Computed values

| Compound | Symmetry | System | Functional | Remark | Highest phonon wavenumber at q = 0 (without LO–TO splitting) [cm⁻¹] | expt. |
|---|---|---|---|---|---|---|
| ordered Hf0.5Zr1.5Au | P4mm, No. 99 | - | GGA-PBEsol | without LO-TO splitting | 208 | - |
| Sn2TiS2Se4 | P-3m1 | +3% biaxial strain in the (0001) plane | MACE-MPA-0+D3(BJ) (machine-learned potential) | without LO-TO splitting | 267 | - |
| InGa5BP7 | R3m | on the lattice of InGa5BAs7 | PET-OMAD-S (machine-learned potential) | without LO-TO splitting | 646 | - |
| BaScGeF | P4/nmm, No. 129 | biaxially strained by +2% in the (110) plane | r²SCAN | without LO-TO splitting | 256 | - |
| ordered Ga0.25Al0.75As0.75Sb0.25 | Cm, No. 8 | biaxially strained by -0.5% in the (100) plane | SevenNet-l3i5 (machine-learned potential) | without LO-TO splitting | 333 | - |
| B4P2AsSb | R3m, No. 160 | - | PET-MAD-S 1.6 (machine-learned potential) | without LO-TO splitting | 817 | - |
| ordered SnCdSe1.5Te0.5 | Pm, No. 6 | using the Zn2Cd2Se3Te cell parameters | SevenNet-l3i5 (machine-learned potential) | without LO-TO splitting | 156 | - |
| Zr5Zn | P-62m, No. 189 | - | GGA-PBEsol | without LO-TO splitting | 190 | - |
| ordered Ga0.25Al0.75P0.75Sb0.25 | Cm, No. 8 | 1 GPa | HSE | without LO-TO splitting | 435 | - |
| CoSb3 | Im-3 | at 0.5 GPa | GGA-PBEsol | without LO-TO splitting | 278 | CoSb3 (skutterudite, Im-3) at ambient pressure: highest zone-centre phonon 275 cm⁻¹ (highest infrared-active F_u mode, far-infrared spectroscopy) |
| Sr2ZnSi3 | Cm, No. 8 | - | PET-OMat-S (machine-learned potential) | without LO-TO splitting | 319 | - |
| Hf2ZrSSe5 | Cm, No. 8 | biaxially strained by +1% in the (001) plane | MACE-MPA-0+D3(BJ) (machine-learned potential) | without LO-TO splitting | 282 | - |
| ordered In0.6Al0.4As0.2Sb0.8 | R3m, No. 160 | 2 GPa | optPBE-vdW | without LO-TO splitting | 346 | - |
| CuSiPS | R3m | - | r²SCAN | without LO-TO splitting | 575 | - |
| Mg3TaN3 | Cmcm | - | GGA-PBEsol | without LO-TO splitting | 847 | - |
| dicalcium stannate | Pbam, No. 55 | biaxially strained by -3% in the (001) plane | r²SCAN | without LO-TO splitting | 652 | - |
| calcium dioxide | Immm, No. 71 | - | GGA-PBEsol | without LO-TO splitting | 906 | - |
| YCoIrGe2 | I-4m2 | - | r²SCAN | without LO-TO splitting | 282 | - |
| Ba2HfS4 | I4/mmm, No. 139 | - | GGA-PBEsol | without LO-TO splitting | 372 | - |
| ordered Cd0.2Zn0.8Se0.8Te0.2 | Imm2, No. 44 | - | Stillinger-Weber (force field) | without LO-TO splitting | 328 | - |
| ordered CdS0.4Te0.6 | I-4m2, No. 119 | - | GGA-PBEsol | without LO-TO splitting | 257 | - |
| MgHfPtZn | F-43m, No. 216 | - | GGA-PBEsol | without LO-TO splitting | 271 | - |
| CaAg2Sn | Fm-3m, No. 225 | - | PET-MAD-S 1.6 (machine-learned potential) | without LO-TO splitting | 193 | - |
| disilver trioxide | Fdd2, No. 43 | biaxially strained by -2% in the (100) plane | MACE-MPA-0 (machine-learned potential) | without LO-TO splitting | 494 | - |
| T-yttrium orthoniobate | - | biaxially strained by +0.8% in the (001) plane | r²SCAN | without LO-TO splitting | 795 | unstrained YNbO4 (M fergusonite (monoclinic), C2/c): highest zone-centre phonon 815 cm⁻¹ (powder, Raman-active modes only, Raman spectroscopy) |
| beta-cristobalite SiO2 | I-42d | -1% uniaxial strain along [110] | r²SCAN | without LO-TO splitting | 1134 | unstrained SiO2 (rutile (stishovite), P42/mnm): highest zone-centre phonon 967 cm⁻¹ (Raman scattering) |
| Ag2CuTaTe4 | P-42m, No. 111 | - | rev-vdW-DF2 | without LO-TO splitting | 214 | - |
| CrB-type YCo | Cmcm, No. 63 | - | SevenNet-l3i5 (machine-learned potential) | without LO-TO splitting | 178 | - |
| Pb4SSe2Te | Cmmm | - | PET-OMat-S (machine-learned potential) | without LO-TO splitting | 156 | - |
| Ge4C | R3m, No. 160 | biaxially strained by +3% in the (0001) plane | GGA-PBEsol | without LO-TO splitting | 628 | - |
| RuPtAgAl | F-43m, No. 216 | - | r²SCAN | without LO-TO splitting | 250 | - |
| InAlP2 | P-4m2 | -3% biaxial strain in the (100) plane | r²SCAN | without LO-TO splitting | 450 | - |